Relaxed structures from a DFT study of Co on Ge's site in GeO2 (P42/mnm)

They can include metastable forms and reference structures, such as a clean host or a free molecule. Learned potentials proposed many of the starting structures, and made any amorphous part.

A periodic cell (CoGe31O64, charge -1), relaxed in r2SCAN:
96
Lattice="0 8.8233 -5.7402 8.8233 0 -5.7402 -8.8233 0 -5.7402" pbc="T T T"
O 0.861 7.961 -15.775
O -1.352 7.474 -14.347
O 0.856 3.559 -12.918
O -0.86 5.272 -12.917
Ge -2.209 6.616 -12.921
Ge 2.202 6.622 -12.917
O -3.553 7.964 -12.916
O 0.857 7.966 -12.917
O 5.264 7.967 -12.918
O -1.356 3.077 -11.482
Ge -0.005 4.408 -11.482
O -3.065 5.759 -11.482
O 1.344 5.76 -11.482
O -5.75 7.47 -11.482
O -1.351 7.475 -11.482
O 3.064 7.48 -11.482
Ge -4.417 8.821 -11.482
Ge 2.188 2.19 -10.057
Ge 6.634 6.635 -10.057
O -0.862 0.865 -10.034
Ge -2.183 2.183 -10.048
O -3.551 3.55 -10.045
O 0.855 3.558 -10.045
O 5.27 3.553 -10.049
O -5.273 5.275 -10.045
O -0.86 5.272 -10.047
O 3.552 5.272 -10.049
Ge -6.641 6.642 -10.048
Ge -2.209 6.616 -10.044
Ge 2.202 6.622 -10.047
O -3.554 7.964 -10.047
O 0.857 7.966 -10.047
O 5.264 7.967 -10.045
Ge -0.001 0.001 -8.641
O -3.069 1.35 -8.607
O 1.351 1.351 -8.606
O -5.761 3.065 -8.605
O -1.351 3.071 -8.607
O 3.062 3.065 -8.618
Ge -4.412 4.413 -8.614
Ge 0 4.413 -8.611
Ge 4.411 4.413 -8.609
O -7.475 5.755 -8.607
O -3.063 5.761 -8.605
O 1.35 5.754 -8.616
O 5.76 5.761 -8.618
O -5.755 7.476 -8.607
O -1.352 7.474 -8.617
O 3.068 7.475 -8.616
O -5.265 0.858 -7.178
O -0.858 0.859 -7.177
O 3.552 0.862 -7.176
Ge -6.635 2.19 -7.167
Ge -2.203 2.203 -7.177
Ge 2.207 2.209 -7.181
Ge 6.64 2.183 -7.174
O -3.554 3.553 -7.174
O 0.859 3.553 -7.176
O 5.272 3.551 -7.178
O -5.271 5.272 -7.174
O -0.856 5.267 -7.178
O 3.55 5.275 -7.178
Ge -2.19 6.635 -7.166
Ge 2.181 6.642 -7.175
O 0.861 7.961 -7.189
Ge 0 0.001 -5.742
Ge 4.416 0.005 -5.742
O -7.476 1.348 -5.742
O -3.065 1.345 -5.742
O 1.35 1.351 -5.741
O 5.748 1.356 -5.741
O -5.762 3.064 -5.741
O -1.346 3.066 -5.742
O 3.064 3.066 -5.742
Ge -4.412 4.412 -5.742
Ge 0.004 4.418 -5.742
Ge 4.411 4.412 -5.741
O 1.355 5.748 -5.741
O -3.063 5.761 -5.742
O -1.349 7.478 -5.742
O -5.265 0.858 -4.305
O -0.858 0.859 -4.307
O 3.552 0.861 -4.307
Ge -2.203 2.204 -4.307
Ge 2.208 2.21 -4.303
O 0.859 3.553 -4.307
O -0.857 5.266 -4.305
Ge -4.412 0.001 -2.871
Ge 4.411 0.001 -2.871
O -3.069 1.35 -2.876
O 1.351 1.352 -2.877
O -1.35 3.07 -2.876
Ge -0.001 4.412 -2.871
Ge -0.001 0.001 -2.843
O -0.863 0.865 -1.449
Co -0.001 0.001 -0.002

A periodic cell (CoGe31O64, charge -1, atomic moments summing to 2 μB), relaxed in r2SCAN:
96
Lattice="0 8.8233 -5.7402 8.8233 0 -5.7402 -8.8233 0 -5.7402" pbc="T T T"
O 0.855 7.969 -15.777
O -1.354 7.471 -14.351
O 0.862 3.568 -12.92
O -0.861 5.272 -12.916
Ge -2.206 6.618 -12.921
Ge 2.201 6.622 -12.921
O -3.552 7.964 -12.915
O 0.855 7.968 -12.92
O 5.255 7.961 -12.92
O -1.352 3.074 -11.48
Ge -0.002 4.409 -11.482
O -3.064 5.761 -11.482
O 1.345 5.761 -11.484
O -5.752 7.473 -11.484
O -1.349 7.476 -11.482
O 3.062 7.479 -11.484
Ge 2.206 2.207 -10.057
Ge -6.64 6.64 -10.054
Ge 6.617 6.618 -10.056
O 0.86 7.964 -10.05
O -0.873 0.874 -10.021
Ge -2.191 2.192 -10.044
O 5.274 3.549 -10.04
O -3.552 3.552 -10.047
O 0.859 3.564 -10.045
O -5.275 5.276 -10.048
O -0.86 5.273 -10.048
O 3.552 5.272 -10.043
Ge -2.207 6.618 -10.043
Ge 2.205 6.618 -10.048
O -3.553 7.963 -10.047
O 5.259 7.965 -10.045
Ge -0.007 0.008 -8.634
O -3.074 1.352 -8.606
O 1.353 1.354 -8.61
O -5.758 3.067 -8.61
O -1.353 3.075 -8.606
O 3.066 3.067 -8.613
Ge -4.414 4.415 -8.616
Ge 0 4.413 -8.612
Ge 4.413 4.411 -8.608
O -7.48 5.762 -8.614
O -3.067 5.758 -8.61
O 1.352 5.75 -8.618
O 5.757 5.758 -8.613
O -5.762 7.481 -8.614
O -1.354 7.471 -8.613
O 3.073 7.473 -8.618
Ge 0.006 8.818 -8.589
O -5.261 0.861 -7.179
O -0.861 0.861 -7.173
O 3.552 0.862 -7.176
Ge -6.618 2.208 -7.166
Ge -2.207 2.207 -7.176
Ge 2.205 2.207 -7.18
Ge 6.639 2.185 -7.169
O 5.274 3.55 -7.175
O -3.553 3.553 -7.181
O 0.859 3.552 -7.175
O -5.275 5.276 -7.183
O -0.86 5.262 -7.179
O 3.551 5.273 -7.176
Ge -2.207 6.619 -7.166
Ge 2.19 6.634 -7.18
O 0.872 7.951 -7.203
Ge -4.416 0 -5.742
Ge -0.001 0.001 -5.742
Ge 4.414 0.003 -5.741
O -3.063 1.346 -5.74
O 1.348 1.349 -5.741
O -7.434 1.391 -5.742
O 5.751 1.352 -5.74
O -5.738 3.088 -5.741
O -1.346 3.064 -5.74
O 3.063 3.065 -5.742
Ge -4.412 4.413 -5.742
Ge 0.001 4.416 -5.742
Ge 4.411 4.413 -5.741
O -3.087 5.738 -5.741
O 1.351 5.752 -5.743
O -1.391 7.434 -5.741
O -5.256 0.864 -4.303
O -0.856 0.857 -4.304
O 3.551 0.861 -4.308
Ge -2.202 2.203 -4.303
Ge 2.206 2.207 -4.303
O 0.86 3.553 -4.307
O -0.864 5.257 -4.303
Ge -4.412 0.001 -2.871
Ge 4.411 0.001 -2.871
O -3.062 1.345 -2.869
O 1.353 1.354 -2.873
O -1.344 3.063 -2.869
Ge -0.001 4.413 -2.871
O -0.856 0.857 -1.447
Co -0.001 0.001 -0.002

A periodic cell (CoGe31O64, charge +1), relaxed in r2SCAN:
96
Lattice="0 8.8233 -5.7402 8.8233 0 -5.7402 -8.8233 0 -5.7402" pbc="T T T"
Co -0.003 8.82 -17.214
O 0.849 7.97 -15.793
Ge -0.003 8.821 -14.352
Ge -0.003 4.408 -14.344
O 1.338 5.763 -14.346
O -1.348 7.475 -14.345
O 3.055 7.478 -14.345
Ge -4.415 8.82 -14.344
Ge 4.408 8.82 -14.343
O 0.856 3.552 -12.91
O -0.863 5.266 -12.908
Ge -2.21 6.613 -12.909
Ge 2.2 6.617 -12.907
O -3.557 7.96 -12.908
O 0.855 7.962 -12.91
O 5.267 7.961 -12.909
O 1.325 1.325 -11.475
O -1.348 3.06 -11.474
O 3.051 3.051 -11.474
Ge -4.415 4.408 -11.473
Ge 0.002 4.41 -11.473
Ge 4.408 4.409 -11.474
O -3.07 5.753 -11.474
O 1.343 5.757 -11.473
O 5.767 5.767 -11.474
O -5.763 7.475 -11.474
O -1.352 7.472 -11.474
O 3.06 7.474 -11.473
O 7.494 7.494 -11.474
Ge -0.003 8.821 -11.474
Ge 4.407 8.815 -11.473
O -0.854 0.849 -10.054
Ge -2.205 2.2 -10.041
Ge 2.193 2.193 -10.041
O -3.555 3.548 -10.037
O 0.855 3.55 -10.037
O 5.268 3.55 -10.041
O -5.276 5.269 -10.038
O -0.863 5.266 -10.039
O 3.55 5.268 -10.041
Ge -6.624 6.618 -10.04
Ge -2.211 6.612 -10.039
Ge 2.2 6.617 -10.039
Ge 6.622 6.622 -10.039
O -3.557 7.96 -10.039
O 0.855 7.962 -10.037
O 5.266 7.961 -10.038
O -3.06 1.338 -8.606
O 1.342 1.343 -8.602
O -5.763 3.06 -8.601
O -1.346 3.055 -8.605
O 3.06 3.06 -8.606
Ge -4.415 4.409 -8.601
Ge -0.003 4.408 -8.603
Ge 4.408 4.408 -8.605
O -3.067 5.757 -8.602
O 1.339 5.763 -8.601
O 5.757 5.757 -8.605
O -1.349 7.475 -8.604
O 3.053 7.479 -8.6
Ge -0.003 8.82 -8.595
O -5.272 0.856 -7.17
O -0.862 0.855 -7.17
O 3.551 0.857 -7.168
Ge -6.63 2.194 -7.167
Ge -2.207 2.2 -7.167
Ge 2.205 2.205 -7.168
Ge 6.616 2.2 -7.165
O -3.556 3.549 -7.166
O 5.268 3.548 -7.169
O 0.857 3.551 -7.168
O -5.275 5.267 -7.166
O -0.862 5.268 -7.169
O 3.548 5.268 -7.169
Ge -2.201 6.623 -7.168
Ge 2.2 6.616 -7.165
O 0.847 7.968 -7.153
Ge -4.414 0.002 -5.733
O -3.066 1.343 -5.733
O 1.346 1.346 -5.733
O 5.758 1.341 -5.733
O -1.349 3.06 -5.733
O 3.063 3.063 -5.733
Ge -0.009 4.407 -5.733
O 1.341 5.758 -5.732
O -5.273 0.855 -4.297
O -0.861 0.855 -4.297
O 3.551 0.857 -4.299
Ge -2.206 2.2 -4.299
Ge 2.204 2.205 -4.298
O 0.856 3.551 -4.299
O -0.863 5.266 -4.298
O -3.06 1.339 -2.86
O 1.342 1.342 -2.864
O -1.345 3.053 -2.86
O -0.856 0.846 -1.411

A periodic cell (CoGe31O64, charge -2, atomic moments summing to 3 μB), relaxed in r2SCAN with forces of up to 0.20 eV/Å left:
96
Lattice="0 8.8233 -5.7402 8.8233 0 -5.7402 -8.8233 0 -5.7402" pbc="T T T"
O 0.892 7.932 -15.697
O -1.36 7.464 -14.343
O 0.852 3.558 -12.921
O -0.86 5.273 -12.913
Ge -2.207 6.617 -12.921
Ge 2.204 6.62 -12.916
O -3.551 7.964 -12.913
O 0.858 7.966 -12.909
O 5.267 7.972 -12.921
O -1.359 3.076 -11.48
Ge -0.007 4.399 -11.481
O -3.065 5.76 -11.482
O 1.348 5.753 -11.483
O -5.749 7.466 -11.483
O -1.352 7.473 -11.482
O 3.071 7.476 -11.483
Ge -4.426 8.818 -11.482
Ge 2.201 2.205 -10.06
O -0.86 5.274 -10.05
Ge 6.618 6.622 -10.06
O -3.552 7.965 -10.05
O 0.86 7.964 -10.061
Ge -2.18 2.181 -10.033
O -3.551 3.552 -10.047
O 0.851 3.559 -10.042
O 5.271 3.553 -10.044
O -5.274 5.275 -10.047
O 3.553 5.272 -10.045
Ge -6.645 6.646 -10.04
Ge -2.208 6.617 -10.042
Ge 2.205 6.619 -10.05
O 5.264 7.972 -10.042
O -0.901 0.901 -9.942
Ge -0.005 0.005 -8.64
O -3.104 1.371 -8.59
O 1.359 1.36 -8.603
O 5.725 1.369 -8.629
O -5.757 3.069 -8.609
O -1.371 3.104 -8.59
O 3.067 3.068 -8.615
O 7.455 3.099 -8.628
Ge -4.412 4.413 -8.614
Ge 0 4.413 -8.612
Ge 4.411 4.413 -8.609
O -7.457 5.726 -8.595
O 1.37 5.721 -8.633
O -3.068 5.758 -8.608
O 5.756 5.756 -8.615
O -5.726 7.457 -8.595
O -1.361 7.466 -8.62
O 3.102 7.454 -8.633
Ge 0.003 8.821 -8.584
O 0.899 7.924 -7.282
O -5.266 0.853 -7.181
O -0.861 0.862 -7.163
O 3.551 0.861 -7.173
Ge -6.619 2.203 -7.164
Ge -2.206 2.207 -7.175
Ge 2.207 2.208 -7.181
Ge 6.643 2.18 -7.183
O -3.554 3.554 -7.178
O 0.859 3.551 -7.173
O 5.272 3.551 -7.176
O -5.272 5.273 -7.179
O -0.852 5.266 -7.181
O 3.55 5.274 -7.176
Ge -2.202 6.62 -7.163
Ge 2.179 6.645 -7.19
Ge -0.001 0.001 -5.742
Ge 4.425 0.007 -5.741
O -3.072 1.349 -5.741
O -7.418 1.407 -5.742
O 1.351 1.352 -5.742
O 5.748 1.359 -5.739
O -5.734 3.091 -5.741
O -1.349 3.073 -5.741
O 3.064 3.066 -5.742
Ge -4.412 4.413 -5.742
Ge 0.006 4.426 -5.742
Ge 4.411 4.413 -5.741
O -3.091 5.734 -5.741
O 1.357 5.749 -5.743
O -1.407 7.418 -5.741
O -5.267 0.854 -4.303
O -0.859 0.86 -4.315
O 3.55 0.861 -4.31
Ge -2.205 2.206 -4.308
Ge 2.207 2.208 -4.302
O 0.858 3.552 -4.31
O -0.853 5.268 -4.303
Ge -4.412 0.001 -2.871
Ge 4.411 0.001 -2.871
O 1.359 1.361 -2.88
Ge -0.001 4.412 -2.872
O -0.893 0.894 -1.527
Co -0.001 0.001 -0.002

A periodic cell (CoGe31O64, atomic moments summing to 1 μB), relaxed in r2SCAN:
96
Lattice="0 8.8233 -5.7402 8.8233 0 -5.7402 -8.8233 0 -5.7402" pbc="T T T"
O 0.852 7.971 -15.793
O 1.344 5.764 -14.354
O 3.059 7.48 -14.354
O -1.348 7.478 -14.348
O 0.856 3.552 -12.916
O -0.859 5.271 -12.917
Ge -2.208 6.616 -12.916
Ge 2.202 6.622 -12.917
O -3.554 7.966 -12.917
O 0.857 7.966 -12.917
O 5.272 7.967 -12.916
O -1.35 3.071 -11.482
Ge -0.002 4.413 -11.481
O -3.066 5.759 -11.482
O 1.346 5.76 -11.482
O -5.755 7.476 -11.482
O -1.35 7.476 -11.482
O 3.063 7.478 -11.482
O -0.852 0.853 -10.054
Ge -2.201 2.202 -10.054
O 5.269 3.554 -10.051
O 3.553 5.271 -10.051
Ge -6.623 6.624 -10.053
Ge 2.194 2.196 -10.043
O -3.553 3.554 -10.045
O 0.856 3.551 -10.047
O -5.271 5.272 -10.045
O -0.859 5.271 -10.046
Ge -2.209 6.616 -10.047
Ge 2.202 6.622 -10.047
Ge 6.628 6.629 -10.043
O -3.554 7.966 -10.046
O 0.857 7.966 -10.046
O 5.272 7.967 -10.047
Ge 0 0 -8.622
O -3.06 1.345 -8.614
O 1.346 1.347 -8.607
O -5.761 3.064 -8.609
O -1.345 3.061 -8.614
O 3.063 3.065 -8.614
Ge -4.412 4.412 -8.612
Ge 0 4.413 -8.612
Ge 4.411 4.413 -8.611
O -3.064 5.761 -8.609
O 1.344 5.764 -8.61
O 5.759 5.761 -8.614
O -1.348 7.478 -8.616
O 3.059 7.48 -8.61
O -5.273 0.858 -7.176
O -0.858 0.859 -7.178
O 3.553 0.86 -7.177
Ge -6.629 2.196 -7.18
Ge -2.203 2.204 -7.178
Ge 2.208 2.209 -7.176
Ge 6.622 2.201 -7.171
O -3.554 3.554 -7.172
O 0.858 3.554 -7.177
O 5.27 3.554 -7.179
O -5.27 5.271 -7.172
O -0.857 5.274 -7.176
O 3.552 5.272 -7.178
Ge -2.196 6.629 -7.18
Ge 2.2 6.623 -7.17
O 0.851 7.972 -7.169
Ge -4.412 0 -5.742
Ge -0.001 0.001 -5.742
Ge 4.411 0.002 -5.741
O -7.502 1.323 -5.742
O -3.065 1.348 -5.742
O 1.348 1.349 -5.741
O 5.753 1.35 -5.742
O -5.776 3.05 -5.741
O -1.347 3.066 -5.742
O 3.064 3.066 -5.742
Ge -4.412 4.413 -5.742
Ge 0.001 4.412 -5.742
Ge 4.411 4.413 -5.741
O -3.049 5.776 -5.741
O 1.349 5.755 -5.742
O -1.323 7.503 -5.741
O -5.273 0.858 -4.308
O -0.859 0.86 -4.306
O 3.553 0.86 -4.306
Ge -2.203 2.204 -4.307
Ge 2.208 2.209 -4.307
O 0.858 3.554 -4.306
O -0.857 5.273 -4.308
Ge -4.412 0.001 -2.871
Ge -0.001 0.001 -2.861
Ge 4.411 0.001 -2.871
O -3.06 1.345 -2.87
O 1.347 1.348 -2.876
O -1.345 3.061 -2.87
Ge -0.001 4.413 -2.871
O -0.853 0.854 -1.43
Co -0.001 0.001 -0.001

A periodic cell (CoGe31O64, atomic moments summing to 2.9 μB), relaxed in r2SCAN:
96
Lattice="0 8.8233 -5.7402 8.8233 0 -5.7402 -8.8233 0 -5.7402" pbc="T T T"
O 0.849 7.975 -15.807
O 1.337 5.773 -14.36
O -1.348 7.477 -14.359
O 3.051 7.487 -14.36
O 0.864 3.567 -12.918
O -0.861 5.272 -12.918
Ge -2.205 6.62 -12.919
Ge 2.203 6.62 -12.919
O -3.552 7.964 -12.918
O 0.857 7.966 -12.919
O 5.257 7.959 -12.918
O -1.346 3.068 -11.481
Ge 0.001 4.417 -11.482
O -3.064 5.76 -11.482
O 1.344 5.765 -11.482
O -5.757 7.479 -11.482
O -1.347 7.478 -11.482
O 3.059 7.479 -11.482
Ge 4.407 8.822 -11.482
O -0.851 0.852 -10.065
Ge -2.208 2.209 -10.054
Ge 2.213 2.215 -10.052
Ge -6.616 6.616 -10.055
Ge 6.609 6.611 -10.052
O -3.554 3.554 -10.047
O 0.864 3.566 -10.045
O 5.273 3.55 -10.04
O -5.271 5.271 -10.047
O -0.861 5.273 -10.046
O 3.549 5.275 -10.04
Ge -2.205 6.62 -10.046
Ge 2.204 6.62 -10.045
O -3.553 7.964 -10.046
O 0.858 7.966 -10.045
O 5.257 7.96 -10.045
Ge -0.001 0.002 -8.616
O -3.053 1.339 -8.619
O 1.347 1.348 -8.619
O -5.759 3.066 -8.614
O -1.339 3.054 -8.619
O 3.065 3.067 -8.61
Ge -4.412 4.412 -8.612
Ge 0 4.413 -8.612
Ge 4.411 4.413 -8.612
O -3.066 5.759 -8.614
O 1.338 5.772 -8.605
O 5.757 5.759 -8.61
O -1.348 7.477 -8.605
O 3.052 7.486 -8.605
O -5.258 0.866 -7.178
O -0.859 0.86 -7.179
O 3.552 0.862 -7.178
Ge -6.61 2.215 -7.172
Ge -2.205 2.205 -7.178
Ge 2.204 2.205 -7.178
Ge 6.615 2.209 -7.168
O -3.55 3.551 -7.183
O 0.86 3.553 -7.178
O 5.269 3.554 -7.176
O -5.275 5.275 -7.184
O -0.865 5.259 -7.178
O 3.553 5.271 -7.176
Ge -2.215 6.61 -7.172
Ge 2.208 6.616 -7.17
O 0.85 7.973 -7.159
Ge -4.408 0.003 -5.742
Ge -0.001 0.001 -5.742
O -3.06 1.346 -5.741
O 1.345 1.347 -5.742
O 5.756 1.347 -5.741
O -7.437 1.387 -5.742
O -5.74 3.085 -5.742
O -1.345 3.061 -5.742
O 3.063 3.065 -5.742
Ge -4.412 4.413 -5.742
Ge -0.002 4.409 -5.742
Ge 4.411 4.413 -5.741
O -3.085 5.74 -5.742
O 1.345 5.757 -5.742
O -1.387 7.438 -5.742
O -5.258 0.866 -4.305
O -0.858 0.859 -4.304
O 3.551 0.861 -4.306
Ge -2.205 2.205 -4.305
Ge 2.204 2.205 -4.306
O 0.86 3.553 -4.305
O -0.866 5.258 -4.305
Ge -4.412 0.001 -2.871
Ge 0 0 -2.867
Ge 4.411 0.001 -2.871
O -3.052 1.339 -2.864
O 1.346 1.348 -2.865
O -1.339 3.052 -2.864
Ge -0.001 4.412 -2.871
O -0.85 0.851 -1.416
Co -0.001 0.001 -0.002

A periodic cell (CoGe31O64, charge +1), relaxed in HSE06:
96
Lattice="0 8.8233 -5.7402 8.8233 0 -5.7402 -8.8233 0 -5.7402" pbc="T T T"
Co -0.003 8.819 -17.214
O 0.835 7.981 -15.812
O 1.342 5.773 -14.351
O 3.044 7.475 -14.351
Ge -0.003 4.409 -14.343
O -1.349 7.476 -14.347
Ge -4.415 8.821 -14.344
Ge -0.003 8.82 -14.335
Ge 4.409 8.82 -14.343
O 0.853 3.554 -12.908
O -0.856 5.262 -12.909
Ge -2.21 6.613 -12.905
Ge 2.2 6.616 -12.908
O -3.562 7.966 -12.909
O 0.851 7.967 -12.91
O 5.263 7.964 -12.908
O 1.32 1.32 -11.473
O -1.348 3.048 -11.474
O 3.04 3.041 -11.473
Ge -4.414 4.408 -11.473
Ge 0.006 4.416 -11.474
Ge 4.408 4.409 -11.473
O -3.065 5.758 -11.473
O 1.349 5.763 -11.473
O 5.776 5.777 -11.473
O -5.778 7.478 -11.473
O -1.356 7.468 -11.473
O 3.055 7.468 -11.473
O 7.497 7.497 -11.473
Ge -0.003 8.82 -11.474
Ge 4.401 8.811 -11.473
O -0.84 0.834 -10.073
Ge -2.223 2.217 -10.045
Ge 2.198 2.199 -10.033
O -3.562 3.556 -10.038
O 0.852 3.553 -10.038
O 5.263 3.554 -10.041
O -5.267 5.261 -10.039
O -0.856 5.262 -10.038
O 3.554 5.263 -10.04
Ge -6.606 6.6 -10.043
Ge -2.21 6.612 -10.042
Ge 2.2 6.617 -10.038
Ge 6.618 6.618 -10.033
O -3.562 7.966 -10.038
O 0.85 7.967 -10.036
O 5.264 7.965 -10.038
O -3.05 1.342 -8.611
O 1.341 1.343 -8.607
O 5.773 1.342 -8.596
O -1.348 3.043 -8.611
O 7.475 3.044 -8.596
O -5.768 3.054 -8.604
O 3.055 3.054 -8.602
Ge -4.415 4.408 -8.599
Ge -0.004 4.408 -8.603
Ge 4.409 4.408 -8.608
O -3.06 5.762 -8.604
O 1.342 5.773 -8.595
O 5.763 5.762 -8.602
O -1.349 7.476 -8.599
O 3.044 7.475 -8.595
Ge -0.005 8.822 -8.612
O 3.555 0.85 -7.169
O -5.271 0.852 -7.168
O -0.856 0.85 -7.17
Ge -6.625 2.199 -7.173
Ge -2.207 2.2 -7.169
Ge 2.204 2.204 -7.165
Ge 6.601 2.216 -7.163
O -3.56 3.554 -7.166
O 0.851 3.556 -7.168
O 5.262 3.556 -7.169
O -5.269 5.263 -7.166
O -0.859 5.265 -7.168
O 3.556 5.261 -7.168
Ge -2.206 6.619 -7.173
Ge 2.218 6.599 -7.163
O 0.835 7.982 -7.133
Ge -4.407 0.007 -5.733
O -3.061 1.349 -5.733
O 1.348 1.35 -5.733
O 5.769 1.342 -5.733
O -1.356 3.055 -5.733
O 3.059 3.059 -5.733
Ge -0.013 4.401 -5.733
O 1.34 5.771 -5.733
O 3.555 0.85 -4.298
O -5.27 0.852 -4.299
O -0.857 0.851 -4.297
Ge -2.207 2.2 -4.298
Ge 2.204 2.204 -4.302
O 0.851 3.556 -4.298
O -0.859 5.264 -4.299
O 1.341 1.343 -2.859
O -0.841 0.835 -1.396

A periodic cell (CoGe31O64, net moment 1 μB), relaxed in HSE06 with forces of up to 0.13 eV/Å left:
96
Lattice="0 8.8233 -5.7402 8.8233 0 -5.7402 -8.8233 0 -5.7402" pbc="T T T"
O 0.844 7.979 -15.791
O 1.348 5.768 -14.352
O 3.056 7.475 -14.351
O -1.353 7.472 -14.347
O 0.851 3.555 -12.916
O -0.855 5.265 -12.917
Ge -2.208 6.617 -12.914
Ge 2.201 6.622 -12.916
O -3.56 7.97 -12.917
O 0.853 7.971 -12.917
O 5.268 7.973 -12.916
O -1.356 3.061 -11.482
Ge -0.002 4.411 -11.482
O -3.062 5.763 -11.482
O 1.351 5.763 -11.481
O -5.764 7.47 -11.482
O -1.353 7.472 -11.482
O 3.06 7.473 -11.482
O -0.845 0.846 -10.052
O 5.264 3.56 -10.051
O 3.559 5.266 -10.05
Ge -2.2 2.2 -10.048
Ge 2.193 2.195 -10.044
O -3.557 3.557 -10.046
O 0.85 3.555 -10.047
O -5.268 5.268 -10.046
O -0.855 5.265 -10.047
Ge -6.625 6.625 -10.048
Ge -2.208 6.617 -10.049
Ge 2.202 6.622 -10.046
Ge 6.629 6.631 -10.044
O -3.56 7.97 -10.046
O 0.853 7.971 -10.046
O 5.269 7.973 -10.047
Ge 0 0.001 -8.62
O -3.057 1.35 -8.611
O 1.352 1.353 -8.607
O -5.766 3.059 -8.609
O -1.35 3.058 -8.611
O 3.057 3.059 -8.615
Ge -4.412 4.413 -8.614
Ge -0.001 4.412 -8.612
Ge 4.411 4.413 -8.61
O -3.058 5.766 -8.609
O 1.348 5.767 -8.612
O 5.765 5.766 -8.614
O -1.353 7.472 -8.617
O 3.056 7.476 -8.612
O -5.27 0.852 -7.176
O -0.854 0.855 -7.177
O 3.559 0.856 -7.177
Ge -6.63 2.194 -7.179
Ge -2.203 2.203 -7.176
Ge 2.207 2.208 -7.175
Ge 6.624 2.2 -7.176
O -3.559 3.56 -7.173
O 0.854 3.56 -7.177
O 5.267 3.557 -7.177
O -5.265 5.266 -7.173
O -0.852 5.271 -7.176
O 3.555 5.269 -7.178
Ge -2.194 6.631 -7.18
Ge 2.199 6.625 -7.175
O 0.844 7.979 -7.172
Ge -4.414 -0.001 -5.742
Ge -0.001 0.001 -5.741
Ge 4.413 0.003 -5.742
O -7.503 1.322 -5.742
O -3.062 1.352 -5.741
O 1.352 1.354 -5.742
O 5.763 1.356 -5.742
O -5.782 3.043 -5.742
O -1.352 3.062 -5.741
O 3.061 3.062 -5.741
Ge -4.412 4.413 -5.742
Ge 0.001 4.415 -5.742
Ge 4.411 4.413 -5.742
O -3.043 5.782 -5.742
O 1.354 5.764 -5.742
O -1.322 7.503 -5.742
O -5.27 0.853 -4.307
O -0.854 0.855 -4.307
O 3.559 0.856 -4.307
Ge -2.203 2.203 -4.306
Ge 2.207 2.208 -4.308
O 0.854 3.561 -4.306
O -0.852 5.271 -4.307
Ge -4.412 0.001 -2.872
Ge -0.001 0.001 -2.864
Ge 4.411 0.001 -2.872
O -3.058 1.349 -2.872
O 1.352 1.353 -2.876
O -1.349 3.058 -2.872
Ge 0 4.413 -2.871
O -0.846 0.847 -1.432
Co -0.001 0.001 -0.002

A periodic cell (CoGe31O64, charge -2, net moment 3 μB), relaxed in HSE06:
96
Lattice="0 8.8233 -5.7402 8.8233 0 -5.7402 -8.8233 0 -5.7402" pbc="T T T"
O 0.895 7.928 -15.66
O -1.367 7.457 -14.342
O 0.846 3.563 -12.92
O -0.859 5.266 -12.913
Ge -2.208 6.617 -12.922
Ge 2.205 6.619 -12.913
O -3.559 7.966 -12.913
O 0.854 7.97 -12.9
O 5.261 7.978 -12.92
O -1.352 3.059 -11.482
Ge -0.009 4.399 -11.481
O -3.061 5.764 -11.482
O 1.352 5.756 -11.482
O -5.766 7.473 -11.482
O -1.359 7.466 -11.482
O 3.067 7.472 -11.482
Ge -4.426 8.816 -11.482
Ge 2.207 2.208 -10.059
O -0.859 5.266 -10.051
Ge 6.616 6.617 -10.059
O -3.559 7.966 -10.051
O 0.854 7.97 -10.064
Ge -2.173 2.173 -10.031
O -3.554 3.555 -10.049
O 0.846 3.562 -10.044
O 5.266 3.558 -10.042
O -5.27 5.271 -10.048
O 3.556 5.268 -10.043
Ge -2.208 6.617 -10.042
Ge 2.205 6.619 -10.05
Ge -6.652 6.653 -10.032
O 5.261 7.978 -10.044
O -0.896 0.897 -9.921
Ge -0.001 0.001 -8.633
O -3.097 1.373 -8.59
O 1.367 1.368 -8.602
O 5.728 1.373 -8.633
O -5.759 3.066 -8.609
O -1.372 3.098 -8.59
O 3.065 3.066 -8.615
O 7.451 3.096 -8.633
Ge -4.412 4.412 -8.616
Ge 0 4.413 -8.612
Ge 4.411 4.413 -8.608
O -7.453 5.729 -8.59
O 1.372 5.728 -8.633
O -3.066 5.759 -8.609
O 5.758 5.759 -8.615
O -5.728 7.453 -8.59
O -1.368 7.458 -8.622
O 3.096 7.452 -8.633
O 0.895 7.928 -7.303
O -5.263 0.848 -7.18
O -0.855 0.856 -7.16
O 3.558 0.859 -7.173
Ge -6.617 2.208 -7.165
Ge -2.206 2.207 -7.174
Ge 2.207 2.208 -7.182
Ge 6.651 2.173 -7.191
O -3.557 3.558 -7.18
O 0.858 3.559 -7.173
O 5.269 3.555 -7.175
O -5.267 5.268 -7.181
O -0.847 5.263 -7.18
O 3.553 5.271 -7.175
Ge -2.208 6.617 -7.165
Ge 2.171 6.652 -7.192
Ge -0.001 0.001 -5.742
Ge 4.425 0.009 -5.742
O -7.405 1.419 -5.742
O -3.068 1.354 -5.742
O 1.357 1.359 -5.742
O 5.765 1.353 -5.741
O -5.729 3.096 -5.742
O -1.353 3.069 -5.742
O 3.06 3.062 -5.742
Ge -4.412 4.413 -5.742
Ge 0.008 4.427 -5.742
Ge 4.411 4.413 -5.742
O -3.095 5.729 -5.742
O 1.351 5.766 -5.741
O -1.419 7.406 -5.742
O -5.262 0.848 -4.304
O -0.855 0.856 -4.323
O 3.558 0.859 -4.311
Ge -2.206 2.207 -4.311
Ge 2.207 2.208 -4.302
O 0.857 3.56 -4.311
O -0.847 5.262 -4.304
Ge -4.412 0.001 -2.871
Ge 4.411 0.001 -2.871
O 1.366 1.368 -2.882
Ge -0.001 4.413 -2.872
Ge 0 0.001 -2.85
O -0.897 0.897 -1.564
Co -0.001 0.001 -0.001
